At the DFT (PBE) level, A-type gadolinium oxide shows a length of lattice vector a of 3.744 Å, a lattice parameter c of 5.961 Å, a D_calc of 8.321 g/cc, a mean nearest-neighbour (NN) spacing of 2.326 Å and a shortest interatomic distance of 2.252 Å. In experiments on Gd2O3 (phase not stated), the density is 7.407 g/cm³ (powder, 288 K, printed as relative density).
At the DFT (PBEsol) level, Cd₂SeTe in P3m1 shows a length of lattice vector a of 4.448 Å, a lattice parameter c of 7.279 Å, a D_calc of 5.745 g/cc, a mean nearest-neighbour (NN) spacing of 2.683 Å and a shortest interatomic distance of 2.637 Å.
According to DFT (PBEsol), aluminum sulfide (Al₂S₃) in R3̄c has a length of lattice vector a of 6.024 Å and a lattice parameter c of 16.30 Å.
At the r2SCAN meta-GGA level, Sb_{Sn} (next to 4 Si) in GeSiSn in P3m1 (1 out of 8) shows a length of lattice vector a of 4.180 Å, a lattice parameter c of 10.24 Å, an average of the 4 shortest interatomic distances from the doping site of 2.629 Å and a relative change in volume per atom of 0.383 %.
At the DFT (PBEsol) level, Si_{Al} (site 4 of 5) in Al₁₀MoW in P312 (1 out of 40) shows a length of lattice vector a of 4.873 Å, a lattice parameter c of 8.809 Å, an average of the 12 shortest interatomic distances from the doping site of 2.754 Å and a relative change in volume per atom of -0.409 %.
At the DFT (PBE) level, Be2YNbSi2 in P-3m1 shows a length of lattice vector a of 3.739 Å and a lattice parameter c of 7.423 Å.
According to r2SCAN meta-GGA, sodium nitrite (NaNO₂) in Imm2 has a length of lattice vector a of 3.457 Å, a cell length b of 5.384 Å, a lattice parameter c of 5.497 Å, a D_calc of 2.240 g/cc, a mean nearest-neighbour (NN) spacing of 1.556 Å and a shortest interatomic distance of 1.266 Å. Experimentally, it has a = 3.665, b = 5.358, c = 5.67 Å (diffraction, on the paper's own axes) and a density of 2.168 g/cm³ (body-centered orthorhombic).
At the r2SCAN meta-GGA level, C_{N} (site 2 of 2) in In₃NP₂ in Pm (1 out of 4) shows a length of lattice vector a of 6.938 Å, a cell length b of 3.894 Å, a lattice parameter c of 9.759 Å, an average of the 4 shortest interatomic distances from the doping site of 2.209 Å and a relative change in volume per atom of 0.417 %.
According to DFT (PBE), α-quartz germanium dioxide in P3₂21 has a length of lattice vector a of 5.088 Å, a lattice parameter c of 5.766 Å, a D_calc of 4.032 g/cc, a mean nearest-neighbour (NN) spacing of 1.766 Å and an average distance d_avg from Ge to the 4 nearest atoms of 1.768 Å. As measured, GeO2 (P3221) has a = 4.99, c = 5.65 Å (α, quartz type (C8)) and a density of 4.28 g/cm³ (hexagonal quartz-like).
At the DFT-LDA level, PtPdSi2 in Pmn21 shows a length of lattice vector a of 3.527 Å, a cell length b of 5.541 Å and a lattice parameter c of 5.955 Å.
According to DFT-LDA, PdAu2Ag2Sb in P-4m2 has a length of lattice vector a of 4.117 Å and a lattice parameter c of 7.057 Å.
According to DFT (PBE), Si₄Ti₃W in Pmm2 (-0.5% in-plane biaxial strain, (001)-oriented (hexagonal parent {10-10})) has a length of lattice vector a of 2.996 Å, a cell length b of 8.115 Å and a lattice parameter c of 4.889 Å.
According to DFT-LDA, Ga_{Si} (next to 3 Ni and 6 Pd) in NiPdSi in P31m (1 out of 9) has a length of lattice vector a of 6.038 Å, a lattice parameter c of 3.439 Å, an average of the 9 shortest interatomic distances from the doping site of 2.495 Å and a relative change in volume per atom of 0.617 %.
According to r2SCAN meta-GGA, a sheet of S₄SnZr has a length of lattice vector a of 3.669 Å, a cell length b of 6.443 Å, a mean nearest-neighbour (NN) spacing of 2.560 Å, a vertical distance between the top and bottom atoms of 2.906 Å and an average distance d_avg from Zr to the 6 nearest atoms of 2.583 Å.
According to DFT (PBEsol), Ge₂N₂O in Cmc2₁ has a length of lattice vector a of 9.374 Å, a cell length b of 5.795 Å, a lattice parameter c of 5.143 Å, a D_calc of 4.500 g/cc, a mean nearest-neighbour (NN) spacing of 1.805 Å and a shortest interatomic distance of 1.782 Å. Experiment gives Ge2N2O (Cmc21) a = 9.312, b = 5.755, c = 5.105 Å (diffraction, on the paper's own axes).
At the DFT-LDA level, HfSi₈Ti₃ in C222 shows a length of lattice vector a of 8.235 Å, a cell length b of 8.543 Å and a lattice parameter c of 4.798 Å.
At the DFT (PBEsol) level, Cl₃In₄N₃ in Cm shows a length of lattice vector a of 14.39 Å, a cell length b of 3.782 Å, a lattice parameter c of 7.814 Å, a D_calc of 4.900 g/cc, a mean nearest-neighbour (NN) spacing of 2.214 Å and a conventional-cell β of 104.5 °.
According to DFT (PBEsol), L12 FePd3 in Pm-3m has a length of lattice vector a of 3.832 Å, a D_calc of 11.07 g/cc, a mean nearest-neighbour (NN) spacing of 2.710 Å and a shortest interatomic distance of 2.710 Å. When it is measured, a = 3.854 Å (AuCu3 type, 296 K, partially ordered, 12% Pd on Fe sites, X-ray powder diffraction).
According to DFT (PBE), cadmium orthosilicate (Cd₂SiO₄) in Pbam has a length of lattice vector a of 5.490 Å, a cell length b of 9.742 Å, a lattice parameter c of 2.948 Å, a D_calc of 6.675 g/cc, a mean nearest-neighbour (NN) spacing of 1.960 Å and a shortest interatomic distance of 1.775 Å.
At the DFT-LDA level, B2 TmZn shows a length of lattice vector a of 3.443 Å, a D_calc of 9.531 g/cc, a mean nearest-neighbour (NN) spacing of 2.982 Å and a shortest interatomic distance of 2.982 Å. Experimentally, TmZn (Pm-3m) has a = 3.514 Å (diffraction).
At the DFT (PBE) level, Pb_{Sb} in Hf₃Sb in P6₃/mmc (1 out of 6) shows a length of lattice vector a of 6.238 Å, a lattice parameter c of 5.152 Å, an average of the 12 shortest interatomic distances from the doping site of 3.164 Å and a relative change in volume per atom of 0.603 %.
At the DFT (PBE) level, Zn_{Ga} in GaInO₃ in P6₃/mmc (1 out of 6) shows a length of lattice vector a of 3.380 Å, a lattice parameter c of 12.23 Å, an average of the 5 shortest interatomic distances from the doping site of 2.031 Å and a relative change in volume per atom of 0.752 %.
According to DFT (PBEsol), GeNiSiZr in Pm has a length of lattice vector a of 6.085 Å, a cell length b of 2.975 Å, a lattice parameter c of 6.804 Å and a conventional-cell β of 90.31 °.
According to DFT (PBE), In substituting for Ag in KMo2AgC2 in P-6m2 (1 in 4) has a length of lattice vector a of 3.161 Å, a lattice parameter c of 11.06 Å, an average of the 12 shortest interatomic distances from the doping site of 3.098 Å and a relative change in volume per atom of 0.770 %.